DFT results

Compound	Symmetry	System	Method	Result	experiment
TlSr2InV2O10	P-1	-	hybrid DFT (HSE06)	calculated minimum direct band gap 4.13 eV	-
tetragonal MgGa2SnN4	I-4, No. 82	-	DFT (r2SCAN)	mass density 5.59 g cm⁻³; E_hull (compound itself excluded from the hull) 34 meV atom⁻¹; cohesive energy 4.27 eV/atom	-
hexagonal DyPtIn	P-62m, No. 189	-	DFT (r2SCAN)	modulus of rigidity (G) 34 GPa; elastic modulus (E) 92 GPa	-
tetragonal Sc3Rh5B2	P4/mbm, No. 127	(110) slab	DFT (r2SCAN)	surface energy per unit area 2.24 J/m^2	-
BeZnGe2As4	Pc	-	DFT (r2SCAN)	cell volume per atom 21.2 Å³/atom	-
orthorhombic Ru2PtGa4	Amm2, No. 38	(100) slab	DFT (r2SCAN)	surface energy per unit area 1.12 J/m^2	-
rhombohedral scandium(III) carbonate	R-3c, No. 167	B_C	r2SCAN, against HSE06's band edges	acceptor ionisation energy (EA − EV) 1.81 eV; energy separation between the deepest defect level and the nearest band edge 1.81 eV	-
rhombohedral NiGaSi	R-3m, No. 166	-	DFT (r2SCAN)	mass density 6.28 g cm⁻³; E_hull (compound itself excluded from the hull) -4 meV atom⁻¹; cohesive energy 4.43 eV/atom; N(EF) 0.29 per eV per atom	-
tetragonal Sc2Co5NiB	I4mm, No. 107	-	DFT (r2SCAN)	ΔEf -0.25 eV/atom	-
cubic Li2CdCl4	Fd-3m, No. 227	-	r2SCAN+rVV10	cell volume per atom 21.2 Å³/atom	-
monoclinic ordered NiGe0.75Si0.25	P21/m, No. 11	(210) slab, NM calculation	DFT (r2SCAN)	surface energy per unit area 1.53 J/m^2	-
tetragonal strontium titanium trioxide	-	-	an optimally tuned hybrid with spin-orbit coupling	calculated bandgap energy 3.65 eV	band gap 3.26 eV (perovskite, single crystal, 3 K, optical absorption)
wurtzstannite copper zinc silicon selenide	-	-	DFT (r2SCAN)	bulk elastic modulus 71 GPa	-
Li7CuF8	Fm-3m	-	DFT (r2SCAN)	modulus of rigidity (G) 36 GPa; elastic modulus (E) 93 GPa	-
monoclinic TlLa6Hf10Se6S20	C2/m, No. 12	-	DFT (r2SCAN)	cell volume per atom 25.0 Å³/atom	-
β-dipotassium sulfate	-	-	DFT (PBEsol)	bulk elastic modulus 31 GPa	-
tetragonal TaSiAs	P4/nmm, No. 129	-	DFT-LDA	modulus of rigidity (G) 116 GPa; elastic modulus (E) 286 GPa	-
cubic Sm3Al3V2O12	Ia-3d, No. 230	-	DFT (r2SCAN)	mass density 5.84 g cm⁻³; E_hull (compound itself excluded from the hull) 10 meV atom⁻¹	-
cubic IrAlSi	F-43m, No. 216	-	DFT (r2SCAN)	mass density 8.65 g cm⁻³; E_hull (compound itself excluded from the hull) 66 meV atom⁻¹; cohesive energy 5.79 eV/atom; N(EF) 0.52 per eV per atom	-
Na2Si6O13	P21/c	-	DFT (r2SCAN)	bulk elastic modulus 47 GPa	-
orthorhombic gallium orthovanadate	Cmcm, No. 63	-	r2SCAN+U	magnetization M 0.00 Bohr magnetons per atom	-
monoclinic Ca10As2S7	C2/m, No. 12	(31-5) slab	DFT (r2SCAN)	surface energy per unit area 0.58 J/m^2	-
rhombohedral Ti3NbCd2AlPbC2	R-3m, No. 166	-	r2SCAN+rVV10	largest site-resolved magnetic moment 0.11 μB; magnetic polarization J 0.02 T; Fermi-level spin polarization magnitude 7 %; magnetic energy difference ΔE = E_other − EFM (lowest-energy other order) 9 meV per magnetic atom	-
tetragonal BaMgSbF	P4/nmm, No. 129	-	HSE06 with spin-orbit coupling where it matters, averaged at 300 K, over all directions	average hole effective mass (HSE06) 0.59 m0	-